DFT results

crystal	space group	theory	volume [Å³ per atom]	lab value
Y3In5S12	P21/m	r²SCAN+rVV10	22	-
empressite (AgTe)	-	r²SCAN+rVV10	26	volume = 25.74 Å³/atom (diffraction)
monoclinic ZrSnO4	P2/c	r2SCAN meta-GGA	12	-
monoclinic Cd2TeBr3	P21/c	r²SCAN+D4	32	-
orthorhombic CaAlO(BO3)	Ccc2	r²SCAN+rVV10	13	volume = 12.89 Å³/atom (diffraction)
tetragonal Cu2MnSnTe4	I-42m	r²SCAN+rVV10	29	-
trigonal PbPt2O6	P-31m	r2SCAN meta-GGA	12	-
tetragonal MgIr2Si	P4/mmm	r2SCAN meta-GGA	14	-